Calculated properties

defect chalcopyrite Ga2CdS4 by HSE06 hybrid DFT -> E_f -0.82 eV per atom
ZnCs2Ge3S8 (P21/c) by r2SCAN meta-GGA (remark: it relaxed far from the starting structure) -> lattice parameter a 7.317 angstrom, b-axis lattice constant 17.078 angstrom, unit-cell edge length c 15.474 angstrom, β angle 123.33 degrees
Ba2RbP5O15 (Pc) by r2SCANh -> volume per atom 15.1 Å³/atom; vs experiment: volume = 14.94 Å³/atom (173 K, diffraction)
CeNiC2 (Amm2) by PBE+D3 -> volume per atom 12.7 Å³/atom
Hf2InC MAX phase (P63/mmc) by RPBE -> volume per atom 18.2 Å³/atom
SrGa2S4 (Fddd) by B3LYP -> volume per atom 25.0 Å³/atom
InTi2C MAX phase by PBE+D3 -> isotropic modulus of rigidity 107 GPa, aggregate Young's modulus 257 GPa, ν_iso 0.195, C11 306 GPa, C12 71.4 GPa, C13 61.0 GPa
InGdBa2Se5 (Cmc21) by r2SCANh -> E_f -1.96 eV per atom
cubic perovskite MnKF3 by MS2 -> isotropic modulus of rigidity 29.6 GPa, aggregate Young's modulus 77.8 GPa, ν_iso 0.313, C11 123 GPa, C12 42.3 GPa, C13 42.3 GPa; vs experiment: shear modulus = 30.96 GPa (cubic perovskite, 298 K, Hill average of single-crystal elastic constants, ultrasonic pulse), Poisson's ratio = 0.294 (cubic perovskite, 298 K, Hill average of single-crystal elastic constants, ultrasonic pulse), C11 = 115.3 GPa (perovskite, 293 K, sound velocity), C12 = 40.5 GPa (perovskite, single crystal, 298 K, Brillouin light scattering)
chalcopyrite SnCdAs2 (I-42d), at the r2SCAN+rVV10 geometry by HSE06 with spin-orbit coupling -> computed smallest direct gap 0.19 eV; vs experiment: band gap = 0.26 eV (chalcopyrite, 0 K)
α-GeSe by r2SCAN+D3 (remark: D3 may have made this false; of the electrons alone, at long wavelengths) -> n 3.49, birefringence Δn 0.190; vs experiment: refractive index = 4.25 (at 589 nm)
CsCl-type GaRu by MS2 -> lattice parameter a 2.991 angstrom; vs experiment: a = 3.01 Å (diffraction)
orthoferrite YbFeO3 (Pnma) by PBE0 (remark: in its own antiferromagnetic order) -> net magnetic moment μ 0.00 μ_B/atom; vs experiment: saturation moment per atom = 0.009 μB (orthoferrite, in a saturating field, weak ferromagnetic moment of canted antiferromagnet)
kyawthuite (BiSbO4) by HSE06, corrected for spin-orbit coupling -> E_f -1.25 eV per atom
cubic ZnS by DFT (PBEsol) -> E_f -0.82 eV per atom; vs experiment: formation enthalpy = -49.2 kcal/mol (zinc blende, 298 K)
α-GeS, at the r2SCAN+rVV10 geometry by GLLB-SC -> computed E_gap 1.91 eV; vs experiment: band gap = 1.59 eV (single crystal, room-temperature absorption)
CaB6 (Pm-3m) by vdW-DF-cx -> volume per atom 10.1 Å³/atom; vs experiment: volume = 10.17 Å³/atom (diffraction)
c-Zr3N4 (I-43d) by optB88-vdW -> lattice parameter a 6.781 angstrom; vs experiment: a = 6.74 Å (cubic (c-Zr3N4))
chalcopyrite CuAlS2 (I-42d) by revPBE+D3 -> volume per atom 17.8 Å³/atom; vs experiment: volume = 18.57 Å³/atom (diffraction)
C14 Os2Sc by vdW-DF2 -> E_f -0.47 eV per atom
PdSe (P42/mbc) by DFT (PBEsol) -> volume per atom 19.5 Å³/atom; vs experiment: volume = 19.50 Å³/atom (153 K, diffraction)
inyoite (CaB3O3(OH)5·4H2O) by DFT-LDA -> K_0 47 GPa
USi3 (Pm-3m) by B3LYP -> spin magnetic moment of U 1.57 μB
monoclinic GeP by r2SCAN+rVV10 -> atomization energy per atom 3.82 eV per atom